Calculated properties

| formula | symmetry | system | method | remark | total magnetic moment per atom [Bohr magnetons per atom] | measured |
|---|---|---|---|---|---|---|
| rhombohedral AgCrSe2 | #160 | (11-20) in-plane biaxial strain of -1.5% | GGA-PBE | - | 0.75 | unstrained AgCrSe2 (hexagonal delafossite-type, polar R3m): saturation moment per atom = 0.7 μB (single crystal, in a saturating field, pulsed-field magnetization) |
| cubic Al12EuTl16 | #217 | - | PBE+U | - | 0.26 | - |
| Be2CrCo | Fm-3m | - | r²SCAN+rVV10 | - | 0.86 | - |
| orthorhombic FeMnPdPt | #65 | (001) in-plane biaxial strain of +1% | GGA-PBEsol | - | 1.81 | - |
| orthorhombic Fe5Mn3 | #35 | - | GGA-PBEsol | - | 1.60 | - |
| RhCo3 | Cmmm | -0.8% biaxial strain in the (010) plane | revPBE | - | 1.46 | - |
| antiperovskite CCo3Sn | - | (001) in-plane biaxial strain of +1.2% | r²SCAN | - | 0.59 | - |
| rhombohedral CrLuO3 | #167 | - | GGA-PBEsol | - | 0.00 | - |
| rhombohedral FeNi2Pt | #166 | +1% strain applied along the [0001] axis | GGA-PBE | - | 1.06 | - |
| rhombohedral MnNiS2 | #166 | - | LDA | - | 0.75 | - |
| monoclinic CoGe4Mn4Ni3 | #6 | - | GGA-PBE | - | 1.02 | - |
| rhombohedral FePd | #166 | - | r²SCAN | - | 1.68 | FePd (alloy, Fm-3m): saturation moment per atom = 1.685 μB (magnetic induction) |
| cubic Ni | #225 | - | rSCAN | - | 0.73 | saturation moment per atom = 0.6 μB (bulk value) |
| orthorhombic Mn3O8Rh2 | #64 | - | PBE+U | - | 0.85 | - |
| Cl2Cu | - | 2D slab, ΔL/L_0 = +3% along the in-plane direction orthogonal to a shortest lattice vector, other dimensions clamped | r²SCAN | doubtful | 0.33 | - |
| Fe7Co6Ni | P2/m | -1% biaxial strain in the (001) plane | revPBE | - | 2.22 | - |
| MnCoSb6 | C2/m | - | GGA-PBE | - | 0.25 | - |
| tetragonal InMn3Zn2 | #123 | with the lattice vectors of Mn3Zn2Al | revPBE | - | 1.37 | - |
| orthorhombic Br2MnO2Ti | #25 | (001) in-plane biaxial strain of -1% | vdW-DF | - | 0.83 | - |
| AgCuMn2As2 | Pm | -1.5% uniaxial strain along [100] | GGA-PBE | - | 0.00 | - |
| orthorhombic Co5Ge2Pd3Si2 | #25 | under an applied pressure of 4.5 GPa | LDA | - | 0.09 | - |
| monoclinic MoPtS3Se | #6 | - | r²SCAN+rVV10 | - | 0.01 | - |
| westerveldite (AsFe) | - | (100) in-plane biaxial strain of -0.75% | GGA-PBE | - | 0.00 | - |
| orthorhombic Fe3Ni2 | #69 | (001) in-plane biaxial strain of -0.5% | LDA (VWN) | - | 1.55 | unstrained Fe0.6Ni0.4 (alloy, Fm-3m): saturation moment per atom = 1.82 μB |
| trigonal FeNi2O3 | #164 | - | LDA | - | 1.11 | - |
| tetragonal CsMn2P2 | #139 | (001) in-plane biaxial strain of -0.8% | LDA | - | 0.71 | - |
| Ti2CTe2 | I4/mmm | on the lattice of Hf2CTe2 | rev-vdW-DF2 | - | 0.05 | - |
| tetragonal AsCoO2Sr | #123 | - | GGA-PBEsol | doubtful | 0.40 | - |
| Li3Ni3TeO8 | R-3m | -2.4% biaxial strain in the (0001) plane, other dimensions held | GGA-PBEsol | - | 0.33 | - |
| tetragonal Cr2NaO4 | #141 | with the lattice vectors of NaMo2O4 | GGA-PBE | - | 0.00 | - |
| Mg7MnAs4 | P-42m | at 2 GPa | GGA-PBE | doubtful | 0.19 | - |
| orthorhombic Cu6O8TlV | #44 | - | r²SCAN | - | 0.23 | - |